Simulation summary

Crystal & Space group & System & Theory & Remark & Result & lab value \\
\hline
Cu$_2$InGaO$_4$ & P$\bar{3}$m1, No. 164 & (0001) plane strained biaxially by -2.4% & PBE & without LO-TO splitting & maximum zone-center phonon frequency (no LO-TO splitting) 699 1/cm & - \\
rock-salt HfN & - & - & TPSS & - & atomic volume 11.6 Å3/atom & volume 11.53 Å³/atom (diffraction) \\
ordered Sn$_{0.375}$Ge$_{0.625}$ & Cm, No. 8 & shear strain of +4.5% between the [010] and [100] directions & PBE & - & average DOS within approximately ±0.2 eV of the Fermi level 0.178 states/eV per atom; E$_{strain}$ 3.953 meV atom⁻¹; shear stress component 1.001 GPa & - \\
Mg$_3$PdCo$_8$ & P$\bar{4}$m2, No. 115 & - & EAM (force field) & - & lowest q = 0 optical phonon frequency ν$_{opt}$ (minus sign if imaginary) 93.56 1/cm & - \\